{"formula": "monoclinic Cd4BeSe2Te3", "sg": "Cm", "case": "uniaxial strain ε = -1% along [001]", "xc": "HSE06@PBE", "calculated direct band gap [eV]": 1.358}
{"formula": "tetragonal AlInCu2Te4", "sg": "I-4", "case": "uniaxial strain ε = +2.4% along [110]", "xc": "PBEsol", "calculated direct band gap [eV]": 0.492}
{"formula": "wurtzite magnesium monoxide", "experiment": "MgO (rocksalt, Fm-3m): band gap = 7.77 eV (300 K)", "xc": "GW (G₀W₀@PBE)", "calculated direct band gap [eV]": 5.712}
{"formula": "monoclinic AlGa5N2P4", "sg": "Cm", "xc": "PBE+D4", "calculated direct band gap [eV]": 0.324}
{"formula": "rhombohedral Ge2SiN4", "sg": "R3m", "case": "+0.75% isotropic strain within the (0001) plane", "xc": "PBE0@PBE", "calculated direct band gap [eV]": 3.738}
{"formula": "MgZn4O5", "sg": "Cm", "case": "+2% biaxial strain in the (100) plane", "experiment": "Zn0.8Mg0.2O (alloy, Fm-3m): smallest direct gap = 4.73 eV (film, abstract says band gap)", "xc": "HSE06@PBE", "calculated direct band gap [eV]": 2.661}
{"formula": "anti-CdCl2-type dicesium oxide", "case": "-0.75% isotropic strain within the (0001) plane", "experiment": "unstrained Cs2O (R-3m): smallest direct gap = 2.2 eV (powder, 4.2 K, optical absorption)", "xc": "HSE06@PBE", "calculated direct band gap [eV]": 2.956}
{"formula": "tetragonal SnTiHfSiO8", "sg": "I-4m2", "xc": "PW91", "calculated direct band gap [eV]": 2.787}
{"formula": "In2AlP3", "sg": "I-4m2", "xc": "PBE0@PBE", "calculated direct band gap [eV]": 2.756}
{"formula": "trigonal GaInCu2O4", "sg": "P-3m1", "case": "uniaxial strain ε = +2% along [0001]", "xc": "HSE06", "calculated direct band gap [eV]": 2.868}
{"formula": "Bi4Sb2Te9", "case": "atomically thin sheet, -0.5% in-plane biaxial strain", "xc": "PBE+D3", "calculated direct band gap [eV]": 1.145}
{"formula": "trigonal ordered Ga0.5Al0.5N", "sg": "P3m1", "xc": "HSE06@PBE", "calculated direct band gap [eV]": 3.875}
{"formula": "trigonal ScB3N4", "sg": "P3m1", "xc": "PBE0", "calculated direct band gap [eV]": 3.856}
{"formula": "orthorhombic ordered Sn0.5Ge0.5O2", "sg": "Cmmm", "xc": "r2SCAN", "calculated direct band gap [eV]": 1.731}
{"formula": "rhombohedral AlBN2", "sg": "R3m", "case": "+1% isotropic strain within the (0001) plane", "xc": "GW (G₀W₀@PBE)", "calculated direct band gap [eV]": 5.534}
{"formula": "rhombohedral TiMg2GeO6", "sg": "R3", "case": "+1% isotropic strain within the (0001) plane", "xc": "BLYP", "calculated direct band gap [eV]": 3.124}
{"formula": "trigonal ordered Cd0.5Zn0.5Se", "sg": "P3m1", "case": "in the unit cell of CdZnS2", "experiment": "unstrained Cd0.5Zn0.5Se (alloy, F-43m): band gap = 2.1 eV (experimental value quoted from Adachi's 2009 compilation)", "xc": "LDA", "calculated direct band gap [eV]": 0.905}
{"formula": "rhombohedral ordered Mg0.5Hg0.5Se", "sg": "R3m", "xc": "HSE06@PBE", "calculated direct band gap [eV]": 0.959}
{"formula": "AlIn3P4", "sg": "P-43m", "experiment": "AlIn3P4 (alloy, P63mc): band gap = 2.05 eV (nanostructure, 300 K, cathodoluminescence)", "xc": "LDA", "calculated direct band gap [eV]": 0.857}
{"formula": "kieserite-type MgH2SeO5", "sg": "C2/c", "case": "uniaxial strain ε = +1.5% along [010]", "xc": "HSE06@PBE", "calculated direct band gap [eV]": 5.412}
{"formula": "GaB3N3As", "sg": "Cm", "case": "at 3 GPa", "xc": "rev-vdW-DF2", "calculated direct band gap [eV]": 0.353}
{"formula": "tetragonal Al2GaScN4", "sg": "P-42m", "xc": "HSE06", "calculated direct band gap [eV]": 4.741}
{"formula": "trigonal Zn2CdMgS4", "sg": "P3m1", "case": "uniaxial strain ε = -3% along [0001]", "xc": "PBEsol+D3(BJ)", "calculated direct band gap [eV]": 1.538}
{"formula": "rhombohedral AlGa2InO6", "sg": "R3", "case": "uniaxial strain ε = -1.5% along [1-100]", "xc": "HSE06@PBE", "calculated direct band gap [eV]": 4.826}